First-principles data

## YSc2InN4 (space group P4mm), at 2.5 GPa
PBE results
lattice parameter a: 3.287 Å
cell length c: 9.337 Å
D_calc: 5.754 g/cc
average nearest-neighbor distance: 2.236 Å
shortest center-to-vertex distance in the Y coordination polyhedron: 2.330 Å
longest Y bond length in the first coordination shell: 2.433 Å

## HfMo2N3 (space group P-6m2), +2.4% biaxial strain in the (0001) plane
r²SCAN results
εzz (z normal to the (0001) plane): -1.496 %

## Be12Cr (space group I4/mmm)
SevenNet-0 (machine-learned potential) results
volume per atom: 8 Å³ per atom

## Ge3Sn (space group C2/m)
PBE results
computed VBM–CBM gap: 0.0 eV

## MgAl (space group P2/m), +1% uniaxial strain along [001], other dimensions held
PBEsol results
average nearest-neighbor distance: 2.901 Å
shortest center-to-vertex distance in the Mg coordination polyhedron: 2.933 Å
longest Mg bond length in the first coordination shell: 3.502 Å

## Hg2SSe (space group Amm2)
LDA results
volume per atom: 22 Å³ per atom

## Cs2MoNaF6 (space group Fm-3m)
HSE06@PBE results
largest on-site spin moment: 2.460 Bohr magnetons

## BaLa3As3S (space group P-6m2)
PBEsol results
electron effective mass: 1.12 m_0

## Ti3V2Ge3 (space group P63/mcm)
MACE-MPA-0 (machine-learned potential) results
volume per atom: 15 Å³ per atom

## half-Heusler titanium cobalt antimonide, +2.4% uniaxial strain along [110]
LAK results
volume per atom: 18 Å³ per atom

## FeCo3 (space group Pm-3m)
LDA results
remark: doubtful: it includes the strain energy of another functional's geometry
structural energy difference relative to the Pmm2 form: -15.94 meV per atom

## PbSi2Ge3 (space group Cm)
PBEsol results
formation energy per atom: 0.2 eV/atom

## Cd3SSeTe (space group P3m1), +1.5% biaxial strain in the (0001) plane
Stillinger-Weber (force field) results
remark: without LO-TO splitting
highest phonon wavenumber at q = 0 (without LO–TO splitting): 342 cm⁻¹

## Pt3Fe (space group C2/m)
MACE-MPA-0 (machine-learned potential) results
formation energy per atom: -0.2 eV/atom
expt.: Pt3Fe (Pm-3m): formation enthalpy = -82.78 kJ/mol (high-temperature direct synthesis calorimetry)

## stannite Cu2ZnGeTe4, +1.5% uniaxial strain along [001]
PBEsol results
computed VBM–CBM gap: 0.0 eV

## bcc elemental magnesium
PBE results
volume per atom: 23 Å³ per atom
expt.: Mg (P63/mmc): volume = 23.79 Å³/atom (diffraction)

## Mn3RhN (space group Pm-3m), at 3 GPa
PET-OMat-S (machine-learned potential) results
minimum optical phonon frequency ω_min at the Γ point (imaginary modes negative): 118.3 cm⁻¹

## ReMn5Pt2 (space group P4/mmm), -1.5% biaxial strain in the (001) plane
PBE results
D(E) averaged from about 0.2 eV below to about 0.2 eV above EF: 0.731 states/eV per atom
electron spin polarization in an energy window around EF: -6.96 %
largest on-site spin moment: 3.054 Bohr magnetons
ΔE vs. the undeformed cell: 7.211 meV per atom
average in-plane stress (tensile positive): -6.148 GPa

## rhodochrosite (manganous carbonate) (space group R-3c)
PBE+U results
compression modulus: 102 GPa
expt.: bulk modulus = 108 GPa (compression equation of state)

## PdAs6H12O4 (space group C2/m)
r²SCAN+rVV10 results
electron effective mass: 1.35 m_0

## SnSiO4 (space group Cmmm), +1.5% biaxial strain in the (001) plane
HSE06 results
computed smallest valence-to-conduction band gap at the same k-point: 3.433 eV

## MgGa2GeN4 (space group I-4)
PBEsol results
polycrystalline shear modulus in the Voigt-Reuss-Hill approximation: 93.69 GPa
polycrystalline Young's modulus (Hill): 238.2 GPa
C11: 241.5 GPa
C12: 139.3 GPa
C13: 137.2 GPa

## Sc3AlN4 (space group Cmmm)
LDA results
minimum optical phonon frequency ω_min at the Γ point (imaginary modes negative): 175.4 cm⁻¹

## MgZn3Se4 (space group P3m1)
SevenNet-0 (machine-learned potential) results
formation energy per atom: -0.8 eV/atom

## GeSi3 (space group R3m), +1% biaxial strain in the (0001) plane
PBEsol results
εzz (z normal to the (0001) plane): -0.431 %

## ScAl2B5P8 (space group Cm)
PET-OMAD-S (machine-learned potential) results
formation energy per atom: -0.2 eV/atom

## PbZnO2 (space group P4/nmm), +1% biaxial strain in the (001) plane
PBEsol results
remark: doubtful: the gap is so narrow that the bands may be inverted
electron effective mass: 0.25 m_0

## Cu3Ni3In2Sb2 (space group Pmm2)
LDA results
volume per atom: 16 Å³ per atom

## CsCl-type TiFe, at 2 GPa
EAM (force field) results
volume per atom: 14 Å³ per atom
expt.: TiFe (Pm-3m) at ambient pressure: volume = 13.18 Å³/atom (diffraction)

## LiSiNO (space group Pca2_1)
PBE+D3(BJ) results
formation energy per atom: -2.0 eV/atom

## Fe4Co3Pd (space group P4/mmm), P4/mmm order with 33% unlike pairs
PBEsol results
D(E) averaged from about 0.4 eV below to about 0.4 eV above EF: 0.924 states/eV per atom
electron spin polarization in an energy window around EF: -64.42 %
largest on-site spin moment: 2.797 Bohr magnetons
energy relative to the Im-3m ordering: -35.73 meV per atom

## Mn2VSbS5, sheet
MS2 results
D(E) averaged from about 0.2 eV below to about 0.2 eV above EF: 0.151 states/eV per atom
electron spin polarization in an energy window around EF: 24.64 %
largest on-site spin moment: 4.238 Bohr magnetons